Calculated properties

Compound  Space group  Theory  Result
Ba1 Ga2 S6 Si1  P1  derived from HSE06, and from the study of self-trapping (r²SCAN, with the carrier's self-interaction removed), with any spin-orbit correction  computed E$_g$ (incl. any SOC shift) − STH level depth 2.74 eV
Ba3 Li1 O20 Sc1 Si4 Te1 Zn4  C2  a hybrid's calculation of manganese's light (HSE06 ΔSCF on r²SCAN+U's structure, scaled to measurement)  Mn²⁺ photoluminescence (PL) energy 2.086 eV